Calculated properties

* ZrTa (Cmmm): RPBE volume 21 Å³ per atom
* trigonal PbNbAsO$_{6}$ (No. 149): PBE (remark: without LO-TO splitting) ω$_{max}$(Γ) 704 cm^-1
* orthorhombic Ba$_{2}$ZrTiO$_{6}$ (No. 38): PBE formation enthalpy -3.2 eV atom⁻¹
* monoclinic NaHZr$_{2}$O$_{5}$ (No. 8): PBE+D3(BJ) (remark: doubtful) hole effective mass (harmonic mean over directions) 1.586 m0
* Pd2InAs (Pmn21): PET-OMAD-S (machine-learned potential) (remark: without LO-TO splitting) ω$_{max}$(Γ) 229 cm^-1
* GeSb2Se4, sheet, -2% uniaxial strain in its plane, at right angles to a shortest lattice vector: LDA (remark: doubtful) ionization potential 4.8 eV
* Ti$_{4}$AlN$_{3}$ MAX phase: PBEsol volume 11 Å³ per atom [experimental value: volume = 11.33 Å³/atom (diffraction)]
* monoclinic Pt$_{3}$CoGeSi$_{3}$ (No. 6), at p = 5 GPa: PBEsol volume 14 Å³ per atom
* spinel LiTi$_{2}$O$_{4}$: PBE N(E) within ~0.4 eV of E$_{F}$ 0.338 states/eV per atom
* rhombohedral FeNi (No. 166): EAM (force field) volume 11 Å³ per atom [experimental value: FeNi (P4/mmm): volume = 11.49 Å³/atom (diffraction)]
* Al2AsSb (P3m1): GW (G₀W₀@PBE) calculated direct gap E$_{g}$,dir 1.026 eV
* ordered In0.5Ga0.5AlO3 (R3), uniaxial [11-20] strain of +3%, laterally clamped: HSE06@PBE calculated bandgap energy 4.2 eV
* tetragonal Ga$_{2}$S$_{2}$Te (No. 139), cell parameters taken from In$_{2}$S$_{2}$Te: PBE calculated bandgap energy 0.0 eV
* PbSnO3 (Amm2), -3% uniaxial strain along [001]: MACE-MPA-0 (machine-learned potential) volume 14 Å³ per atom [experimental value: unstrained PbSnO3 (Fd-3m): volume = 15.39 Å³/atom (diffraction)]
* hexagonal gallium nitride (No. 194): GW (G₀W₀@LDA) calculated direct gap E$_{g}$,dir 2.980 eV [experimental value: GaN (P63mc): band gap = 3.34 eV]
* gallium telluride, two-dimensional crystal: PBE average distance from each atom to its closest neighbor 2.589 Å, height difference Δz between the highest and lowest atoms 5.026 Å, lattice constant a 4.127 Å, mean Te-site bond distance (CN = 3) 2.703 Å
* rhombohedral lanthanum zinc titanate (No. 148), ε$_{biax}$ = -3% in the (0001) plane: PBEsol hole effective mass (harmonic mean over directions) 0.817 m0, E$_{strained}$ − E$_{unstrained}$ 24.27 meV per atom, average in-plane stress (σ$_{xx}$ + σ$_{yy}$)/2 (tensile > 0) -10.64 GPa
* cubic CoNiAl$_{2}$ (No. 225): MACE-MPA-0 (machine-learned potential) polycrystalline P-wave velocity 6.904 km s⁻¹, polycrystalline transverse sound velocity 3.709 km s⁻¹, Θ$_{D}$ (elastic) 541.4 K
* Sc3Al2N5 (R-3m), +2% biaxial strain in the (11-20) plane, other dimensions held: SevenNet-0 (machine-learned potential) E$_{strained}$ − E$_{unstrained}$ 13.84 meV per atom, average in-plane stress (σ$_{xx}$ + σ$_{yy}$)/2 (tensile > 0) 10.30 GPa
* Ni3Al4 (C2/m): AM05 N(E) within ~0.2 eV of E$_{F}$ 0.258 states/eV per atom
* Sn$_{2}$PtS$_{3}$Se$_{3}$, two-dimensional crystal: PBE0@PBE (remark: doubtful) ionization potential 6.6 eV
* NaC8 (Fddd): PET-OMAD-S (machine-learned potential) bulk elastic modulus 125 GPa
* tetragonal HfZrGe$_{2}$O$_{8}$ (No. 82), ε$_{biax}$ = -4.5% in the (001) plane: PBE (remark: doubtful: the result may have an error that comes from the set-up or the analysis) effective mass of electrons 0.95 m0
* monoclinic SiGe$_{5}$N$_{8}$ (No. 6): PBE lattice constant a 8.034 Å, lattice parameter b 3.078 Å, length of lattice vector c 8.049 Å, density ρ 4.843 g/cc, average distance from each atom to its closest neighbor 1.819 Å, conventional-cell β 119.9 degrees
* hexagonal WMoSe$_{4}$ (No. 187), ε$_{biax}$ = +1.5% in the (0001) plane: PET-MAD-S 1.6+D3(BJ) (machine-learned potential) (remark: without LO-TO splitting) ω$_{max}$(Γ) 349 cm^-1
* GaAl2BN4 (P3m1), at 3 GPa: MACE-MPA-0 (machine-learned potential) volume 10 Å³ per atom
* rhombohedral Al$_{4}$PAs$_{2}$Sb (No. 160), [0001] axis strained uniaxially by +1%: B3LYP calculated bandgap energy 1.7 eV
* tetragonal Zn$_{3}$SSe$_{2}$ (No. 119): PBE bulk elastic modulus 61 GPa
* orthorhombic HfTi$_{3}$Si$_{8}$ (No. 38), ε$_{biax}$ = -3% in the (100) plane: PBEsol lattice constant a 7.291 Å, lattice parameter b 3.456 Å, length of lattice vector c 13.24 Å, density ρ 5.444 g/cc, average distance from each atom to its closest neighbor 2.488 Å, shortest Si–neighbor distance in the first coordination shell 2.373 Å
* rhombohedral TiSSe (No. 160), cell parameters taken from MoSSe: LDA (VWN) N(E) within ~0.2 eV of E$_{F}$ 0.454 states/eV per atom, average v$_{F}$ 2.176 10⁵ m/s
* monoclinic MgHgSe$_{10}$ (No. 12): PBE calculated bandgap energy 0.0 eV
* SnSSe, sheet, -1.6% biaxial strain in its plane: PBEsol (remark: doubtful) conduction band minimum below the vacuum level 5.3 eV